Task: estimate the r²SCAN result for Ni5Zr (space group P6_3mc).
Answer: rigidity modulus 88 GPa and Young's modulus 229 GPa
Experiment gives Ni5Zr (F-43m) a Young's modulus of 250.2 GPa (polycrystal, film, nanoindentation).

Task: estimate the r2SCAN+rVV10 result for As3BiO6 (space group P-1).
Answer: bulk modulus B 28 GPa

Q: What does HSE06 give for lanthanum oxide iodide (space group P4/nmm)?
A: The calculated E_gap is 4.70 eV.
Measurements on it find an optical gap of 4.82 eV (powder, diffuse reflectance edge).

Task: estimate the PBE0 result for Cs2CuF12Pb4Rb (space group C2/m).
Answer: calculated smallest direct gap 4.68 eV, calculated Eg^SOC 4.51 eV, crystallographic density Dx 5.90 g/cm³ and energy relative to the most stable decomposition products 60 meV atom⁻¹

Task: estimate the r²SCAN result for the (100) surface of O3TiTl2 (space group Cmcm).
Answer: E_surf 0.18 J/m²

Task: estimate the r²SCAN result for PW3 (space group I-42m).
Answer: bulk modulus B 309 GPa

Task: estimate the r2SCAN+rVV10 result for the (101) surface of Bi4In4Sn (space group I4/m) (remark: perhaps lowered by a distortion).
Answer: E_surf 0.35 J/m²

Q: What does GGA-PBEsol give for N4Ta3W (space group P-6m2)?
A: The formation energy per atom is -1.08 eV per atom.

Q: What does r²SCAN give for As19Mo25 (space group Cm)?
A: The crystallographic density Dx is 8.43 g/cm³, the energy relative to the most stable decomposition products is 59 meV atom⁻¹, the E_coh per atom is 4.68 eV per atom and the density of states at the Fermi level is 0.46 per eV per atom.

Task: estimate the the study of doping limits (r2SCAN+rVV10, against HSE06's band edges) result for β-SnSe (space group Cmcm).
Answer: p-type pinning level E_pin − E_VBM -0.54 eV

Q: What does GGA-PBEsol give for the (101) surface of NbW2B (space group Cmcm)?
A: The work function Φ is 4.70 eV.

Task: estimate the HSE06 result for BaCdTe2 (space group I4/mcm).
Answer: calculated smallest direct gap 1.96 eV

Task: estimate the r2SCAN+rVV10 result for the (11-20) surface of ordered CdTe0.5S0.5 (space group R3m).
Answer: E_surf 0.35 J/m²

Task: estimate the r2SCAN+rVV10 result for CrNiTe4 (space group C2/m).
Answer: calculated E_gap 0.00 eV

Task: estimate the r²SCAN result for Cs2Cu10Na10Pt13 (space group C2/m).
Answer: average volume per atom 19.0 Å3/atom

Q: What does r²SCAN give for AlCoO6Sr2 (space group Fm-3m)?
A: The largest site-resolved magnetic moment is 0.96 Bohr magnetons, the volume magnetization μ0M is 0.22 T, the abs((N_↑ − N_↓)/(N_↑ + N_↓)) at EF is 100 % and the lowest energy among non-FM spin configurations, referenced to FM is 51 meV per magnetic atom.